chalcopyrite CuBS2 by HSE -> theoretical largest energy gap near the Fermi level 2.786 eV, theoretical energy separation between the highest filled and lowest empty states 2.786 eV; vs experiment: optical gap = 3.61 eV (at an unstated temperature, by diffuse reflectance, on a powder)
KNaCu2S2 (space group Imm2) by SCAN+rVV10 (remark: doubtful: it includes the strain energy of another functional's geometry) -> enthalpy of mixing ΔH_mix from the P63/mmc end members KCuS and NaCuS 24.59 meV per atom
BiIn2SbTe6 (space group Pm) by r2SCAN+D3(BJ) -> mean interlayer d-spacing 10.21 Å
InGa6As6Sb (space group Cm), Cd substituting for Ga (site 5 of 6), 1 in 18 by r²SCAN -> substitutional energy 0.88 eV
MoFePtNi (space group I-4m2) by r²SCAN (remark: doubtful) -> net magnetization 0.61 Bohr magnetons per atom
Al4Sb3P (space group Imma) by HSE -> enthalpy of mixing ΔH_mix from the P42/mnm end members AlP and AlSb 43.44 meV per atom
ScZrRuIn (space group P4mm) by PET-MAD-S 1.6 (machine-learned potential) -> mean atomic volume 19.9 Å³ per atom
MgYCu2 (space group Fm-3m), substitutional palladium impurity at the copper site (PdCu), 12.5% Pd substitution by r²SCAN -> unit-cell parameter a 6.634 Å, average distance from the dopant site to its 8 nearest neighbors 2.883 Å, lattice volume change on a per-atom basis 0.762 %